DFT-PBE run on LaNiGa in P21/c finished: maximum local spin moment = 0.000 μB
DFT (r2SCAN) run on ferberite (FeWO4), uniaxial strain ∥ [001]: +2% finished: maximum local spin moment = 3.724 μB; vs experimental value: unstrained FeWO4 (P2/c): ordered moment 4.75 μB (for Fe, 30 K, neutron powder diffraction)
r²SCAN+D3(BJ) run on TaMo3S5Se3 in P3m1 (remark: doubtful) finished: maximum local spin moment = 0.441 μB
PBE+rVV10L run on VSnS4 in P-3m1 finished: maximum local spin moment = 1.112 μB
PBE+U run on Ni2SiO4 spinel, spins antiparallel between neighbouring (001) planes finished: maximum local spin moment = 1.720 μB; vs experimental value: Ni2SiO4 (Pnma): ordered moment 2.08 μB (for Ni, 2 K, neutron powder diffraction)
PBE+U run on Rb2KCrO3 in P21/c finished: maximum local spin moment = 2.840 μB
DFT (r2SCAN) run on AgAuCrO4 in Pnma finished: maximum local spin moment = 0.000 μB
DFT-PBEsol run on CuSn3O4, 2D sheet, uniaxial strain ε_yy = +6%, y in-plane and ⊥ shortest lattice vector (remark: doubtful) finished: maximum local spin moment = 0.326 μB
DFT (r2SCAN) run on SbFeO2F2 in C2/c finished: maximum local spin moment = 4.190 μB
DFT-PBE run on CuInF4 in Cmmm, sheared by +1.8% between the [010] and [100] axes finished: maximum local spin moment = 0.148 μB, total energy per atom referenced to zero strain = 0.099 meV/atom, σ_shear = 0.109 GPa
DFT (LDA) run on ramsdellite MnO2 in Pnma finished: maximum local spin moment = 2.173 μB; vs experimental value: MnO2 (rutile, P42/mnm): ordered moment 2.34 μB (for Mn, neutron scattering)
PBE+U run on NaFe2AgF7 in Imma finished: maximum local spin moment = 4.430 μB
DFT (r2SCAN) run on RbNa2CrO3 in Pnma finished: maximum local spin moment = 2.870 μB
DFT-PBEsol run on MnCl2, 2D sheet (remark: not the ground state) finished: maximum local spin moment = 4.335 μB
DFT (r2SCAN) run on CdMnO2 in R-3m finished: maximum local spin moment = 4.509 μB
DFT (r2SCAN) run on PbFe4O7 in C2/c finished: maximum local spin moment = 3.910 μB